When SeVO4F (space group C2/c) is calculated with PBE+U, the volume is 13.8 Å^3/atom.

When Ga<sub>2</sub>AlPSb<sub>2</sub> (space group P3m1) is calculated with PBE, the volume is 27.0 Å^3/atom.

We ran GFN1-xTB (tight binding) on Ge<sub>3</sub>Si<sub>5</sub>C<sub>4</sub> (space group Pm) (at 15 GPa) (remark: doubtful: it relaxed to a cell whose proportions differ from the given one's by over 8%) and found that its volume is 12.6 Å^3/atom.

When TiMoN2 (space group P63/mmc) (-2% biaxial strain in the (0001) plane) is calculated with MACE-MPA-0 (machine-learned potential), the volume is 9.6 Å^3/atom.

When orthorhombic BaI<sub>2</sub> (space group Pnma) is calculated with PBEsol, the volume is 40.5 Å^3/atom. Measurements on it find a volume of 42.18 Å³/atom (diffraction).

We ran PBE on La<sub>2</sub>Y<sub>2</sub>Si<sub>3</sub> (space group P-6m2) (at 3 GPa) and found that its volume is 29.8 Å^3/atom.

When Al4Cu2CoIr (space group Cmm2, #35) (+0.75% strain applied along the [010] axis) is calculated with MACE-MPA-0 (machine-learned potential), the volume is 13.0 Å^3/atom.

We ran GFN1-xTB (tight binding) on SnSi5Ge6 (space group Pmm2) and found that its volume is 23.8 Å^3/atom.

When wurtzite MgO (space group P63mc) (+2% biaxial strain in the (11-20) plane) is calculated with r2SCAN, the volume is 12.0 Å^3/atom. In the lab, unstrained MgO (Fm-3m) shows a volume of 9.34 Å³/atom (300 K, diffraction).

When α-MoGe<sub>2</sub> is calculated with r2SCAN, the volume is 15.7 Å^3/atom. In experiments on MoGe2 (Pnma), the volume is 15.65 Å³/atom (diffraction).

When InAlAsSb (space group Pm) (+1.5% uniaxial strain along [100]) is calculated with PBEsol, the volume is 28.8 Å^3/atom.

We ran rigid-ion Morse (force field) on tetragonal BaTiO<sub>3</sub> (space group P4mm) (-2% uniaxial strain along [001]) (remark: doubtful) and found that its volume is 12.8 Å^3/atom. In experiments on unstrained BaTiO3 (P4mm), the volume is 12.81 Å³/atom (298 K, diffraction).

We ran r2SCAN on Zr<sub>3</sub>Sn (space group Fm-3m) and found that its volume is 22.1 Å^3/atom. When Zr3Sn (Pm-3n) is measured, the volume is 22.31 Å³/atom (diffraction).

When K<sub>2</sub>BiCPO<sub>7</sub> (space group P2<sub>1</sub>/m) is calculated with PET-MAD-S 1.6 (machine-learned potential), the volume is 17.1 Å^3/atom.

We ran PBE+D3(BJ) on K<sub>2</sub>AuP (space group Cmcm) and found that its volume is 27.1 Å^3/atom. Experimentally, K2AuP (Cmcm) has a volume of 27.90 Å³/atom (diffraction).

When Co<sub>3</sub>Pd<sub>2</sub>Ni<sub>2</sub> (space group R3m) (-1.6% biaxial strain in the (0001) plane) is calculated with PBE, the volume is 12.1 Å^3/atom.

We ran r2SCAN on delta2-MoN (+2.25% biaxial strain in the (11-20) plane) and found that its volume is 10.3 Å^3/atom. In the lab, unstrained MoN (P63mc) shows a volume of 10.01 Å³/atom (diffraction).

When PbZrO<sub>2</sub>Se (space group P4/mmm) is calculated with MACE-MPA-0 (machine-learned potential), the volume is 19.8 Å^3/atom.

When Mg<sub>3</sub>S<sub>2</sub>Se (space group P-3m1) is calculated with MACE-MPA-0+D3(BJ) (machine-learned potential), the volume is 17.9 Å^3/atom.

When Mg<sub>2</sub>CdZnO<sub>4</sub> (space group C2/m) (+2% biaxial strain in the (100) plane) is calculated with r2SCAN, the volume is 10.8 Å^3/atom.

When B2 CoAl (space group Pm-3m) (+1.5% uniaxial strain along [001]) is calculated with MEAM (force field), the volume is 11.8 Å^3/atom.

We ran PBE on HfNb2C2Si (space group P3m1) and found that its volume is 13.7 Å^3/atom.

When Pb3SeTe2 (space group P-3m1) (at 1 GPa) is calculated with MACE-MPA-0 (machine-learned potential), the volume is 32.9 Å^3/atom.

When Cd<sub>4</sub>SnSiO<sub>8</sub> (space group F-43m) is calculated with MACE-MPA-0 (machine-learned potential), the volume is 13.3 Å^3/atom.